Calculations on the (0 0 1) facet of K2NH2 (C2) with r²SCAN+rVV10 yield a WF of 2.72 eV. With r²SCAN, we obtain for BiScO3 (bismuth scandium oxide) (R-3) a K_0 of 37 GPa. Calculations on the (20-1) surface of GeNbSe (C2/m) with r²SCAN+rVV10 yield a surface energy per unit area of 0.74 J/m². Calculations on LiBaAl3N4 (lithium barium aluminum nitride) (P-1) with r²SCAN yield a theoretical smallest direct gap of 3.06 eV. With r²SCAN, we obtain for the Y-Hf-Au compound YHf2Au7 (P4/mmm) a mean atomic volume of 19.0 Å^3/atom. With r²SCAN, we obtain for Sm6Ge2RuS14 (P21) a K_0 of 70 GPa. Calculations on CaRh2B2 (Fddd) with r²SCAN yield a K_0 of 162 GPa. In experiments on Ge2As2Te5 (trigonal, P-3m1), the density is 6.3 g/cm³ (X-ray density). Calculations on Ge2As2Te5 (P63mc) with rev-vdW-DF2 yield a calculated density of 6.11 g/cm³, a decomposition energy ΔE_d (compound minus competing phases) of 6 meV atom⁻¹ and a Fermi-level density of states of 0.06 per eV per atom. With r²SCAN+rVV10, we obtain for the (10-11) facet of PbTi2O6 (lead titanium oxide) (P-31m) an ionization energy (IE) calculated with a semilocal XC functional of 7.67 eV and an E_vac − E_CBM (semilocal DFT) of 6.15 eV. Calculations on Zr2Ti3Si4 (zirconium titanium silicide) (Pnma) with r²SCAN yield a calculated density of 4.99 g/cm³, a decomposition energy ΔE_d (compound minus competing phases) of 5 meV atom⁻¹, a cohesive energy of 5.86 eV/atom and a Fermi-level density of states of 0.50 per eV per atom. With r²SCAN, we obtain for the (0 0 1) facet of Mg3Pd13Si2 (magnesium palladium silicide) (P4/mmm) a surface energy per unit area of 1.44 J/m². Calculations on the Zr-Ag-Ga compound Zr7AgGa2 (P4/mmm) with PBEsol yield a K_0 of 110 GPa. With PBEsol ΔSCF, scaled to measurement, we obtain for KGd(CO3)2 (R-3) a predicted lowest Ce³⁺ 4f → 5d excitation energy of 3.79 eV. Calculations on PmCdF5 (promethium cadmium fluoride) (P-1) with r²SCAN+rVV10 yield a mean atomic volume of 12.6 Å^3/atom. Calculations on the (001) surface of Sc2NiAs (Amm2) with the study of adsorption in HSE06 (starting from r²SCAN's structures) yield a ΔE_O* (HSE06) of -2.21 eV. Calculations on the (1 0 0) facet of Ni11Mn3O16 (nickel manganese oxide) (C2/m) with r²SCAN+U yield a surface energy per unit area of 2.07 J/m². With a fit to the RPA's screening (on r²SCAN's bands), we obtain for Mg2C3 (magnesium carbide) (C2/m) a range-separation parameter of 1.32 Å⁻¹. Calculations on CuAl3PN5 (P21) with r²SCAN yield a calculated density of 4.05 g/cm³, a decomposition energy ΔE_d (compound minus competing phases) of 16 meV atom⁻¹ and a cohesive energy of 5.32 eV/atom. As measured, GdAlO3 (orthorhombic, Pnma) has a band gap of 6.7 eV (film, IPE and XPS). With HSE06, we obtain for GdAlO3 (gadolinium aluminum oxide) (Pnma) a theoretical smallest direct gap of 5.27 eV. With r²SCAN, we obtain for wolframite-type ScTaO4 a K_0 of 190 GPa. With r²SCAN+rVV10, we obtain for InAlN2 (P3m1) a magnetic moment per atom of 0.00 μB per atom. In experiments on WAl4 (Cm), the density is 6.04 g/cm³ (X-ray). Calculations on the W-Al compound WAl4 (Cm) with r²SCAN yield a calculated density of 6.12 g/cm³, a decomposition energy ΔE_d (compound minus competing phases) of 34 meV atom⁻¹, a cohesive energy of 4.62 eV/atom and a Fermi-level density of states of 0.33 per eV per atom. With r²SCAN, we obtain for ScBS3 (R-3) a calculated density of 2.48 g/cm³, a decomposition energy ΔE_d (compound minus competing phases) of 127 meV atom⁻¹ and a cohesive energy of 5.04 eV/atom. With r²SCAN, we obtain for ThAgPO (C2/m) a shear modulus of 50 GPa and an E-modulus of 132 GPa. Calculations on the (1 1 1) facet of (NH4)4KMgZn6In2F21 (P1) with r²SCAN yield a surface energy per unit area of 0.43 J/m². With r²SCAN, we obtain for Sr2MgMoO6 (Fm-3m) a shear modulus of 91.1 GPa and an E-modulus of 226 GPa. Calculations on BeAl7Ta16O48 (beryllium aluminum tantalum oxide) (Cmmm) (element: Be) with harmonic phonons (r²SCAN, with PBEsol+U's Born charges) yield a lowest zone-centre optical mode frequency calculated with r2SCAN (negative if imaginary) of -295 cm^-1, an ω_max(Γ) (r2SCAN, no LO-TO splitting) of 855 cm^-1, a r2SCAN frequency of the softest cell-doubling mode (imaginary shown as negative) of -295 cm^-1, a frequency of the most unstable phonon mode from r2SCAN (negative, or 0 if all modes are stable) of -295 cm^-1 and a highest phonon frequency calculated with r2SCAN of 857 cm^-1. Calculations on YSc3S6 (yttrium scandium sulfide) (Ia-3) with r²SCAN yield a shear modulus of 32 GPa and an E-modulus of 84 GPa. With r²SCAN, we obtain for the (20-21) facet of LiNd3SiS7 (P63) a surface energy per unit area of 0.72 J/m². With r²SCAN+rVV10, we obtain for La3Bi5O8I8 (P4mm) a calculated density of 7.15 g/cm³, a decomposition energy ΔE_d (compound minus competing phases) of 10 meV atom⁻¹ and a cohesive energy of 4.33 eV/atom. Calculations on Ti3Te2O12 (P-3) with r²SCAN yield a magnetic moment per atom of 0.00 μB per atom. With HSE06, we obtain for Zn2InNbN4 (I-42m) a theoretical energy gap of 3.04 eV.